Computed values

[DFT (PBEsol)] ordered Sn0.125Si0.875 [R3, #146], at 1.5 GPa: cell volume per atom = 18.8 Å^3/atom
[LAK] cubic perovskite lead metastannate: cell volume per atom = 13.8 Å^3/atom [experimental value: PbSnO3 (Fd-3m): volume = 15.39 Å³/atom (diffraction)]